- NiAs-type SnCu: GGA-PBEsol cell volume per atom 18.3 Å³ per atom; vs experimental value: volume = 19.33 Å³/atom (diffraction)
- GaBP2 (P3m1), +2% biaxial strain in the (0001) plane: SevenNet-l3i5 (machine-learned potential) cell volume per atom 16.4 Å³ per atom
- TiP-type ZrAs (P63/mmc), at 16 GPa: PET-OMat-S (machine-learned potential) cell volume per atom 18.5 Å³ per atom; vs experimental value: ZrAs (P63/mmc) at ambient pressure: volume = 20.16 Å³/atom (diffraction)
- CsAu3Se2 (P-3m1): r²SCAN cell volume per atom 31.5 Å³ per atom; vs experimental value: volume = 29.64 Å³/atom (diffraction)
- A15 V3Sn (Pm-3n): DFT-LDA cell volume per atom 14.3 Å³ per atom; vs experimental value: volume = 15.44 Å³/atom (diffraction)
- villiaumite (NaF), at 4.5 GPa: PET-OMAD-S+D3(BJ) (machine-learned potential) cell volume per atom 11.2 Å³ per atom; vs experimental value: NaF (Fm-3m) at ambient pressure: volume = 12.44 Å³/atom (303 K, diffraction)
- Ni3Pb2O2 (R-3m): PET-OMAD-S (machine-learned potential) cell volume per atom 15.5 Å³ per atom
- FeAg3 (Pm-3m): GGA-PBE (remark: not the ground state) cell volume per atom 16.9 Å³ per atom
- tetragonal TlInSe2: PET-OMAD-S (machine-learned potential) cell volume per atom 27.1 Å³ per atom; vs experimental value: volume = 27.90 Å³/atom (diffraction)
- CdAs2O6 (P-31m), at 6 GPa: PET-OMat-S (machine-learned potential) cell volume per atom 11.1 Å³ per atom; vs experimental value: CdAs2O6 (P-31m) at ambient pressure: volume = 10.91 Å³/atom (293 K, diffraction)
- NbRu2Al (P4/mmm): r²SCAN cell volume per atom 14.6 Å³ per atom; vs experimental value: NbRu2Al (Fm-3m): volume = 14.43 Å³/atom (diffraction)
- rock-salt LiI, +2% uniaxial strain along [001]: MACE-MPA-0 (machine-learned potential) cell volume per atom 27.9 Å³ per atom; vs experimental value: unstrained LiI (Fm-3m): volume = 27.00 Å³/atom (diffraction)